First-principles data

Formula; Space group; Case; Method; Remark; Result; experiment
Al₃As₃InN; Cm, No. 8; +2% biaxial strain in the (001) plane; GFN1-xTB (tight binding); -; "strain-induced change in total energy 3.306 meV/atom; ⟨σ∥⟩ (tension positive) 1.325 GPa"; -
Al₂PtZn; P3̄m1, No. 164; -; PET-OMAD-S (machine-learned potential); -; "Hill-averaged shear modulus GH 17.38 GPa; VRH Young's modulus 48.41 GPa; c11 74.33 GPa; c12 61.67 GPa; c13 61.38 GPa; c33 230.4 GPa"; -
As₅Ga₄In₂P; Pm, No. 6; +0.8% biaxial strain in the (001) plane; PBE; -; "unit-cell edge length a 7.241 angstrom; length of lattice vector b 4.175 angstrom; unit-cell parameter c 10.09 angstrom; density 4.976 g/cm^3; average nearest-neighbor distance ⟨dNN⟩ 2.489 angstrom; minimum first-shell distance around As 2.464 angstrom"; -
3C-silicon carbide; -; -; LDA; -; enthalpy of formation -0.3 eV atom⁻¹; formation enthalpy = -62.7 kJ/mol (3C, 298 K)
InPbTe; R3̄m, No. 166; at 1.5 GPa; rev-vdW-DF2; -; cell volume per atom 36 Å3/atom; -
PbS; -; sheet; MS2; -; IP 4.5 eV; -
BrClHf₂N₂; -; ultrathin sheet; HSE06@PBE; doubtful; electron affinity (EA) 3.7 eV; -
NiS₃Sb; C2/m, No. 12; at 3 GPa; LDA; -; average DOS within approximately ±0.2 eV of the Fermi level 0.452 states/eV per atom; -
Be₂CoHf; Fm3̄m, No. 225; -; LDA; doubtful; lowest q = 0 optical phonon frequency ν_opt (minus sign if imaginary) 171.7 cm^-1; -
SnWO5; Pm; -; PBEsol; -; mean Sn-site bond distance (CN = 5) 2.044 angstrom; -
ClCs₂I; R3̄m, No. 166; -; MACE-MPA-0 (machine-learned potential); -; enthalpy of formation -1.9 eV atom⁻¹; -
orthorhombic tridymite (SiO2); C2221; -; MACE-MPA-0 (machine-learned potential); -; cell volume per atom 16 Å3/atom; volume = 15.08 Å³/atom (diffraction)
quartz-type aluminium arsenate; -; +3% biaxial strain in the (0001) plane, other dimensions held; PBE; -; "average nearest-neighbor distance ⟨dNN⟩ 1.722 angstrom; minimum first-shell distance around As 1.709 angstrom; maximum first-shell bond length around arsenic 1.712 angstrom"; -
MgZn2O3; Cm; -0.8% biaxial strain in the (001) plane; PET-OMat-S (machine-learned potential); -; cell volume per atom 12 Å3/atom; -
MoReS₃Se; P3m1, No. 156; +3% uniaxial strain along [1-100], other dimensions held; PBE+D3(BJ); -; "average DOS within approximately ±0.2 eV of the Fermi level 0.495 states/eV per atom; strain-induced change in total energy 8.266 meV/atom; σ (uniaxial, tension positive) 4.721 GPa"; -
platinum diphosphide (PtP₂); Pa3̄, No. 205; on the lattice of PtAs2; PBE; -; "Hill-averaged shear modulus GH 81.81 GPa; VRH Young's modulus 174.5 GPa; c11 203.1 GPa; c12 -0.95 GPa; c44 70.55 GPa"; -
Ag₂I₃Rb; Cmcm, No. 63; -; PBEsol; without LO-TO splitting; highest optical phonon frequency at Γ 159 cm^-1; -
rhombohedral KNbO3; R3m; -0.8% uniaxial strain along [11-20]; PET-OMAD-S (machine-learned potential); -; cell volume per atom 13 Å3/atom; unstrained KNbO3 (P4mm): volume = 12.98 Å³/atom (diffraction)
In₂SSe; P3̄m1, No. 164; -3% biaxial strain in the (0001) plane; PET-OMAD-S+D3(BJ) (machine-learned potential); without LO-TO splitting; highest optical phonon frequency at Γ 305 cm^-1; -
AlInSe₃; R32, No. 155; -; LDA; doubtful: the gap is so narrow that the bands may be crossed or inverted; theoretical minimum direct band gap 0.295 eV; -
low kalsilite (AlKO₄Si); -; -; PBE; -; effective mass of electrons 0.50 m_e; -
Al₃Ga₅N₈; P3m1, No. 156; -0.5% uniaxial strain along [1-100]; PBEsol; -; average transverse strain 0.123 %; -
NaTl-type lithium aluminide; -; +2% biaxial strain in the (111) plane, other dimensions held; r2SCAN; without LO-TO splitting; highest optical phonon frequency at Γ 366 cm^-1; -
MgZnO2; R-3m; -3% uniaxial strain along [0001], other dimensions held; LDA; -; theoretical E_gap 2.8 eV; Mg0.5Zn0.5O (alloy): band gap = 4.5 eV (film)